Computed values

1. HfSnS2Se2, 2D sheet, -1% uniaxial strain in its plane, at right angles to a shortest lattice vector: MS2 calculated min. direct gap 0.800 eV
2. Ba2HfZrO6 (space group P4/mmm): HSE06@PBE calculated min. direct gap 5.397 eV
3. Pb2ZnF6 (space group Immm): HSE06@PBE calculated min. direct gap 5.469 eV
4. cubic PbTiO3 (space group Pm-3m): PBE0 calculated min. direct gap 3.445 eV
5. SnSi7C8 (space group P3m1), +2.4% biaxial strain in the (0001) plane, other dimensions held: HSEsol calculated min. direct gap 3.528 eV
6. Cu6Hg3As4S12 (space group R3): HSE06 hybrid DFT calculated min. direct gap 1.181 eV
7. Hf2SnSiO8 (space group I-4m2): r2SCAN meta-GGA calculated min. direct gap 4.179 eV
8. ZrSnSe4 (space group P-3m1), -1.2% biaxial strain in the (0001) plane: DFT-LDA (remark: doubtful: the gap is so narrow that the bands may be crossed or inverted) calculated min. direct gap 0.610 eV
9. SnCSi2O8 (space group P3m1), at 3 GPa: r2SCAN meta-GGA calculated min. direct gap 3.602 eV
10. InGa3O6 (space group R3), +2.4% uniaxial strain along [0001]: WC calculated min. direct gap 1.780 eV; vs measured: In0.5Ga1.5O3 (alloy, monoclinic beta-Ga2O3 type (dominant), C2/m): band gap = 4.55 eV (film)
11. InAl3P4 (space group P3m1), +3% biaxial strain in the (11-20) plane, other dimensions held: PBEsol0 calculated min. direct gap 2.778 eV
12. SrPbSbI (space group R3m), on the lattice of SrPbAsI: r2SCANh calculated min. direct gap 2.156 eV
13. KBBF (KBe2BO3F2) (space group R32): PBE0@PBE calculated min. direct gap 8.553 eV; vs measured: optical gap = 8.43 eV (UV absorption edge)
14. MgBr2 (space group P42/mnm): GW (G₀W₀@PBE) calculated min. direct gap 5.330 eV; vs measured: MgBr2 (P-3m1): band gap = 8.2 eV
15. zinc-blende AlAs (space group F-43m), +4.5% shear strain between [110] and [001]: HSE06@PBE calculated min. direct gap 2.508 eV; vs measured: unstrained AlAs (F-43m): smallest direct gap = 3.02 eV (298 K, at zone centre)
16. Sb4Se3Te3, 2D sheet, +3% biaxial strain in its plane: HSE06@PBE calculated min. direct gap 1.324 eV
17. GeSi2O6 (space group C2), +2% biaxial strain in the (001) plane: HSEsol calculated min. direct gap 6.539 eV
18. MoCrO6 (space group Amm2): GGA-PBEsol calculated min. direct gap 2.062 eV
19. marcasite-type FeSe2 (space group Pnnm), +3% uniaxial strain along [001]: GGA-PBEsol (remark: doubtful) calculated min. direct gap 0.966 eV
20. GeTiO2Se (space group Pmm2): vdW-DF-cx calculated min. direct gap 0.585 eV
21. YLuO3 (space group R-3c): HSE06@PBE calculated min. direct gap 5.321 eV
22. rhombohedral SbI3 (space group R-3), -0.5% biaxial strain in the (0001) plane: HSE06@PBE calculated min. direct gap 2.605 eV; vs measured: unstrained SbI3 (R-3): band gap = 2.3 eV
23. In2GaAlN4 (space group Cm): HSE06@PBE calculated min. direct gap 1.770 eV
24. KCaCO3F (space group P-6m2), on the lattice of KSrCO3F: r2SCAN meta-GGA calculated min. direct gap 4.619 eV
25. orthorhombic LaScO3 (space group Pnma), +2% biaxial strain in the (001) plane, other dimensions held: HSEsol calculated min. direct gap 5.818 eV; vs measured: unstrained LaScO3 (Pnma): band gap = 6.0 eV (onset of optical conductivity)
26. trigonal Se (space group P3_221), +6.75% shear strain between [1-100] and [0001]: DFT-LDA (remark: doubtful: the gap is so narrow that the bands may be crossed or inverted) calculated min. direct gap 0.183 eV; vs measured: unstrained Se (P3221): smallest direct gap = 1.95 eV (at an unstated temperature)
27. ZrHfO4 (space group P-4m2), +2% biaxial strain in the (001) plane, other dimensions held: HSE06@PBE calculated min. direct gap 6.064 eV
28. Ag2PbGeTe4 (space group Ama2): HSE06@PBE calculated min. direct gap 1.031 eV
29. SnO2 (space group P42/nmc): GLLB-SC calculated min. direct gap 2.528 eV; vs measured: SnO2 (P42/mnm): band gap = 3.54 eV
30. HfSnSSe3 (space group P3m1): PBE0 calculated min. direct gap 2.738 eV
31. GaScN2 (space group P3m1), on the lattice of GaAlN2: HSE06 hybrid DFT calculated min. direct gap 4.562 eV
32. InGaAl2O6 (space group R3), -1.5% uniaxial strain along [11-20]: GGA-PBE calculated min. direct gap 2.927 eV